Simulation summary

1. Ba₃Lu₂O₇ (I4/mmm), +1% isotropic strain within the (110) plane: GGA-PBEsol (remark: without LO-TO splitting) ω_max(Γ) 537 cm^-1
2. Ni₃Sn (P6₃/mmc): DFT-LDA (remark: without LO-TO splitting) ω_max(Γ) 282 cm^-1
3. Ag7Si (Fm-3m): GGA-PBEsol (remark: without LO-TO splitting) ω_max(Γ) 193 cm^-1
4. NiCu₃Al₂ (P-3m1): vdW-DF-cx (remark: without LO-TO splitting) ω_max(Γ) 332 cm^-1
5. Pt₃Au₂Cu (P-3m1): r²SCAN (remark: without LO-TO splitting) ω_max(Γ) 240 cm^-1
6. Ge₅C₃ (P-4m2): GGA-PBEsol (remark: without LO-TO splitting) ω_max(Γ) 741 cm^-1
7. PdAuIn₂ (Fm-3m): GGA-PBEsol (remark: without LO-TO splitting) ω_max(Γ) 129 cm^-1
8. Ca₄SnN₄ (P-1): GGA-PBEsol (remark: without LO-TO splitting) ω_max(Γ) 620 cm^-1
9. NaHgSbSe4 (I-4), on the lattice of NaHgSbS4: r²SCAN (remark: without LO-TO splitting) ω_max(Γ) 261 cm^-1
10. ordered Hf₀.₅Zr₀.₅O₂ (Pc), +1% isotropic strain within the (001) plane: r²SCAN (remark: without LO-TO splitting) ω_max(Γ) 721 cm^-1
11. Ba₂HfOS₃ (Immm): HSE (remark: without LO-TO splitting) ω_max(Γ) 360 cm^-1
12. RbSr₃ZnPAs₂ (Pmm2): GGA-PBEsol (remark: without LO-TO splitting) ω_max(Γ) 235 cm^-1
13. ordered CdS₀.₅Se₀.₅ (I4₁/amd), pressurized to 2 GPa: r²SCAN (remark: without LO-TO splitting) ω_max(Γ) 254 cm^-1
14. CaMgBiH (P4/nmm): SevenNet-l3i5 (machine-learned potential) (remark: without LO-TO splitting) ω_max(Γ) 786 cm^-1
15. ZrW₃Se₇Te (P3m1): r²SCAN+D3(BJ) (remark: without LO-TO splitting) ω_max(Γ) 306 cm^-1
16. Cu3AlNi2 (P3m1): r²SCAN (remark: without LO-TO splitting) ω_max(Γ) 360 cm^-1
17. ordered Sn₀.₅Ge₀.₂₅Si₀.₂₅O₂ (Cmmm): PET-MAD-S 1.6+D3(BJ) (machine-learned potential) (remark: without LO-TO splitting) ω_max(Γ) 839 cm^-1
18. spinel CdIn₂O₄ (Fd-3m), +0.5% [001] uniaxial strain: PET-OMat-S (machine-learned potential) (remark: without LO-TO splitting) ω_max(Γ) 562 cm^-1
19. Pt2AgAu (P2/m): r²SCAN (remark: without LO-TO splitting) ω_max(Γ) 196 cm^-1
20. LaAgCuGa₃ (P-6m2): GGA-PBEsol (remark: without LO-TO splitting) ω_max(Γ) 238 cm^-1
21. Mg₂SiO₄ (P-3m1), +0.5% isotropic strain within the (0001) plane: r²SCAN (remark: without LO-TO splitting) ω_max(Γ) 984 cm^-1; vs experiment: unstrained Mg2SiO4 (Fd-3m): highest zone-centre phonon = 834 cm⁻¹ (Raman)
22. SbNbO₄ (Cmc2₁), +1.6% biaxial (001) strain at constant perpendicular cell length: GGA-PBEsol (remark: without LO-TO splitting) ω_max(Γ) 856 cm^-1
23. LaMnFeSn2 (I-4m2): PET-OMat-S (machine-learned potential) (remark: not the ground state; without LO-TO splitting) ω_max(Γ) 219 cm^-1
24. L12 TaRh3 (Pm-3m), +1.2% uniaxial strain along [001]: GGA-PBEsol (remark: without LO-TO splitting) ω_max(Γ) 227 cm^-1
25. In₄AlGaN₆ (Pm): HSE (remark: without LO-TO splitting) ω_max(Γ) 692 cm^-1
26. NiC₂N₂SeS (Cm): r²SCAN+rVV10 (remark: without LO-TO splitting) ω_max(Γ) 2195 cm^-1
27. NbAg5 (P4/mmm): GGA-PBEsol (remark: without LO-TO splitting) ω_max(Γ) 194 cm^-1
28. MgTaCu2 (P4/mmm): r²SCAN (remark: without LO-TO splitting) ω_max(Γ) 263 cm^-1
29. LuScTi₄Co₆ (I4/mmm), pressurized to 5 GPa: r²SCAN (remark: without LO-TO splitting) ω_max(Γ) 333 cm^-1
30. CdZn₅SSe₅ (Pm), lattice fixed to that of MgZn₅SSe₅: GGA-PBEsol (remark: without LO-TO splitting) ω_max(Γ) 306 cm^-1
31. Co₂Al₃ (P-3m1): HSE (remark: without LO-TO splitting) ω_max(Γ) 385 cm^-1
32. K₂Mg₃SnP₄ (C222): PET-OMat-S (machine-learned potential) (remark: without LO-TO splitting) ω_max(Γ) 348 cm^-1